Computed values

At the PET-OMat-S (machine-learned potential) level, ScWMo4 (C2/m) shows a volume of 16 Å³ per atom.

At the SevenNet-0 (machine-learned potential) level, magnesium metagermanate (MgGeO3) (R3) (R3 site ordering, fraction of unlike pairs = 88%) shows a volume of 10 Å³ per atom. In the lab, MgGeO3 (C2/c) shows a volume of 10.88 Å³/atom (293 K, diffraction).

According to PET-MAD-S 1.6 (machine-learned potential), NaNbWO6 (P-421m) (-0.5% biaxial strain in the (001) plane) has a volume of 12 Å³ per atom.

According to PBEsol, CsPbSiO3F (P-6m2) has a volume of 20 Å³ per atom.

At the EAM (force field) level, Ni3 Pd1 (I4/mmm) shows a volume of 12 Å³ per atom.

At the MEAM (force field) level, MnFe4Co4Ni (P4mm) (-3% uniaxial strain along [110]) shows a volume of 11 Å³ per atom.

According to PBEsol, Zn3Cd5S8 (Pm) has a volume of 23 Å³ per atom.

According to r2SCAN, TiCo6Al5 (Cmmm) has a volume of 12 Å³ per atom.

At the r2SCAN level, Ca1 Mg5 Se6 (C2/m) ((100) plane strained biaxially by -0.8%) shows a volume of 21 Å³ per atom.

At the r2SCAN level, Ir4 Sc1 Ti2 V2 Y1 (C222) ((001) plane strained biaxially by -4.5%) shows a volume of 17 Å³ per atom.

According to PBEsol, Bi1 Cu1 O2 (P21/m) ((001) plane strained biaxially by -0.75%) has a volume of 16 Å³ per atom.

At the LDA level, Al2 In4 Y3 (C2/m) shows a volume of 22 Å³ per atom.

According to PBEsol, Cu1 Ge1 La1 (P-6m2) ((0001) plane strained biaxially by +1.5%) has a volume of 22 Å³ per atom.

At the r2SCAN level, Cu1 Pt1 W1 (I4mm) shows a volume of 14 Å³ per atom.

According to HSE06, Cu1 Ni2 Sn1 (P4/mmm) has a volume of 13 Å³ per atom. As measured, Cu1 Ni2 Sn1 (Fm-3m) has a volume of 13.05 Å³/atom (diffraction).

At the r2SCAN+rVV10 level, Nb4 Pt1 Ru5 (C2/m) shows a volume of 15 Å³ per atom.